Computed values

HSE06@PBE run on Ba2CaWO6 (barium calcium tungsten oxide) (I4/m), (110) plane strained biaxially by +1.2% finished: calculated band gap = 4.7 eV; vs observed: unstrained Ba2CaWO6 (I4/m): optical gap = 3.6 eV (at room temperature, from the onset of optical absorption)
PBE run on ScB5N6 (P3m1) finished: crystallographic density D_x = 3.576 g/cm3, mean nearest-neighbour distance = 1.611 Å, a = 2.668 Å, c = 13.79 Å, avg. NN distance at the Sc site (4 neighbors) = 1.988 Å
HSE06@PBE run on LaAlSi2O7 (C2) finished: calculated band gap = 6.6 eV
GLLB-SC run on CuGaPCl (I212121), (001) plane strained biaxially by -0.5% (remark: doubtful) finished: electron band mass = 0.23 m_e
HSE06 run on Cd3ZnS3Se (Pm), uniaxial [010] strain of +2.25%, laterally clamped finished: calculated minimum vertical band gap = 2.175 eV
PET-MAD-S 1.6 (machine-learned potential) run on Sn2GeSi5 (P3m1) finished: c44 = 31.62 GPa, Voigt-Reuss-Hill Poisson ratio ν_VRH = 0.280, calculated Vickers hardness (empirical relation) = 5.326 GPa, v_L (polycrystal) = 5.394 km s⁻¹, polycrystalline shear wave velocity = 2.983 km s⁻¹, Debye temperature from elastic constants = 345.0 K
PET-OMAD-S+D3(BJ) (machine-learned potential) run on PbGeSiN4 (Pm) finished: formation energy per atom = 0.0 eV atom⁻¹
PBEsol run on Ba3Ti2ZrO9 (Cmmm) finished: crystallographic density D_x = 6.193 g/cm3, mean nearest-neighbour distance = 2.152 Å, a = 5.714 Å, lattice parameter b = 17.14 Å, c = 4.068 Å, avg. NN distance at the Zr site (6 neighbors) = 2.076 Å
RPBE+D3 run on stishovite (SiO2) finished: atomic volume = 8 Å³ per atom; vs observed: volume = 7.75 Å³/atom (diffraction)
rigid-ion Morse (force field) run on SnSiO4 (Pnc2) finished: modulus of rigidity (Hill average) = 106.6 GPa, Hill-averaged Young's modulus = 265.9 GPa, Voigt-Reuss-Hill Poisson ratio ν_VRH = 0.247, v_L (polycrystal) = 7.568 km s⁻¹, polycrystalline shear wave velocity = 4.386 km s⁻¹, Debye temperature from elastic constants = 661.2 K
r2SCAN run on Fe2SbTe (P-6m2) finished: electronic density of states near the Fermi level (within about 0.2 eV) = 0.889 states/eV per atom, average Fermi velocity = 2.772 10⁵ m/s, spin polarisation near the Fermi level = -36.12 %, largest local spin magnetic moment μ_spin = 1.928 μ_B
rigid-ion Morse (force field) run on ScZnAlO4 (scandium zinc aluminum oxide) (R3m), under biaxial strain of +2% in the (0001) plane, other dimensions fixed finished: strain energy per atom = 11.36 meV per atom, half-trace of the in-plane stress tensor (compression negative) = 8.093 GPa